{"compound": "cubic perovskite strontium chromite", "space_group": "#221", "method": "DFT-r2SCAN", "calculated electronic band gap [eV]": 0.00}
{"compound": "Pd25Ge9", "space_group": "#147", "method": "DFT-r2SCAN", "calculated electronic band gap [eV]": 0.00}
{"compound": "barium disilicate (BaSi2O5)", "space_group": "#64", "method": "DFT-HSE06", "calculated electronic band gap [eV]": 5.96}
{"compound": "Ba2LaTaO6", "space_group": "#12", "method": "G0W0 with spin-orbit coupling", "calculated electronic band gap [eV]": 5.56}
{"compound": "strontium digermanide (SrGe2)", "space_group": "#62", "method": "DFT-HSE06", "calculated electronic band gap [eV]": 0.73}
{"compound": "Ag2HgSiO4", "space_group": "Fmm2", "method": "DFT-HSE06", "calculated electronic band gap [eV]": 1.05}
{"compound": "ZnHf4N3", "space_group": "#194", "method": "DFT-HSE06", "calculated electronic band gap [eV]": 0.00}
{"compound": "BaSn3O7", "space_group": "#190", "method": "DFT-HSE06", "calculated electronic band gap [eV]": 2.75}
{"compound": "Ag2S3", "space_group": "#43", "method": "G0W0 with spin-orbit coupling", "calculated electronic band gap [eV]": 2.04}
{"compound": "kilchoanite (tricalcium disilicate)", "method": "GW (G0W0@r²SCAN)", "calculated electronic band gap [eV]": 7.75}
{"compound": "lead monosulfide (PbS)", "space_group": "#63", "method": "DFT-HSE06", "calculated electronic band gap [eV]": 1.61, "experiment": "PbS (Fm-3m): band gap 0.41 eV (direct)"}
{"compound": "Ba2ZnS3", "space_group": "#62", "method": "DD-RSH-CAM with spin-orbit coupling", "calculated electronic band gap [eV]": 3.52, "experiment": "band gap 3.18 eV (powder, optical absorption spectrum)"}
{"compound": "dysprosium orthogallate (DyGaO3)", "space_group": "#62", "method": "DFT-HSE06", "remark": "4f levels left out", "calculated electronic band gap [eV]": 5.74}
{"compound": "ZnAlSbTe", "space_group": "#160", "method": "DD-r²SCANH with spin-orbit coupling", "calculated electronic band gap [eV]": 1.99}
{"compound": "Hf15CuGe16", "space_group": "Cm", "method": "DFT-PBEsol", "calculated electronic band gap [eV]": 0.00}
{"compound": "Ba7VO2(O2)7", "space_group": "#8", "method": "PBE0", "calculated electronic band gap [eV]": 3.88}
{"compound": "Al2GeTe", "space_group": "I-42d", "method": "DFT-HSE06", "calculated electronic band gap [eV]": 1.61}
{"compound": "CsCl-type magnesium monoxide", "method": "DFT-r2SCAN", "calculated electronic band gap [eV]": 3.49, "experiment": "MgO (Fm-3m): band gap 7.77 eV (reflectance)"}
{"compound": "In17Al6O33(BO3)", "space_group": "P1", "method": "DFT-HSE06", "calculated electronic band gap [eV]": 2.94}
{"compound": "inverse spinel FeGa2O4", "space_group": "#74", "method": "DFT-HSE06", "calculated electronic band gap [eV]": 1.25}
{"compound": "IrP3O9", "space_group": "#2", "method": "DFT-HSE06", "calculated electronic band gap [eV]": 4.24}
{"compound": "rubidium tellurite (Rb2TeO3)", "space_group": "#12", "method": "DFT-HSE06", "calculated electronic band gap [eV]": 4.78}
{"compound": "K2GeTe3", "space_group": "C2/m", "method": "DFT-HSE06", "calculated electronic band gap [eV]": 1.02}
{"compound": "Th3Sn2N2", "space_group": "C2/m", "method": "DFT-r2SCAN", "calculated electronic band gap [eV]": 0.00}
{"compound": "AgCdInS3", "space_group": "#9", "method": "DFT-HSE06", "calculated electronic band gap [eV]": 1.67}
{"compound": "cubic perovskite cesium calcium tribromide", "method": "G0W0 with spin-orbit coupling", "calculated electronic band gap [eV]": 7.15}
{"compound": "CaAs2O6", "space_group": "#162", "method": "DFT-HSE06", "calculated electronic band gap [eV]": 5.85}
{"compound": "scheelite strontium tungsten oxide", "space_group": "#88", "method": "HSE06+D3", "calculated electronic band gap [eV]": 6.17}
{"compound": "As2Te2S", "space_group": "P21/c", "method": "r²SCANh", "calculated electronic band gap [eV]": 1.88}
{"compound": "Cu3Se2S", "space_group": "Imm2", "method": "r²SCAN+rVV10", "calculated electronic band gap [eV]": 0.00}
{"compound": "yttrium sesquioxide (Y2O3)", "space_group": "#148", "method": "DFT-HSE06", "calculated electronic band gap [eV]": 5.74, "experiment": "Y2O3 (Ia-3): band gap 5.5 eV"}
{"compound": "LuNi2Si3", "space_group": "#139", "method": "DFT-r2SCAN", "calculated electronic band gap [eV]": 0.00}